{"formula": "TlCs₂Cl₅", "sg": "I4mm", "xc": "DFT (PBEsol)", "volume [Å³/atom]": 35.7, "lab value": "TlCs2Cl5 (Pnma): volume = 32.49 Å³/atom (diffraction)"}
{"formula": "Sr₂Sb₂O₂Se₃", "sg": "C2/m", "xc": "r2SCAN meta-GGA", "volume [Å³/atom]": 24.0, "lab value": "Sr2Sb2O2Se3 (P21/c): volume = 24.05 Å³/atom (295 K, diffraction)"}
{"formula": "PbCa₂Br₆", "sg": "P-31m", "xc": "HSE06 hybrid DFT", "volume [Å³/atom]": 34.7}
{"formula": "SnNi₆Sr₂", "sg": "C2/m", "xc": "BLYP", "volume [Å³/atom]": 17.8}
{"formula": "ordered InP₀.₅As₀.₅", "sg": "Pmn2₁", "xc": "HSE06 hybrid DFT", "volume [Å³/atom]": 27.0}
{"formula": "Ir₅Co₃Rh", "sg": "Imm2", "xc": "DFT (PBEsol)", "remark": "doubtful", "volume [Å³/atom]": 12.8}
{"formula": "ordered SnTe₀.₇₅Se₀.₂₅", "sg": "Pm-3m", "xc": "DFT (PBEsol)", "volume [Å³/atom]": 29.8}
{"formula": "ZrTa5Mo6", "sg": "Immm", "xc": "r2SCAN meta-GGA", "volume [Å³/atom]": 16.9}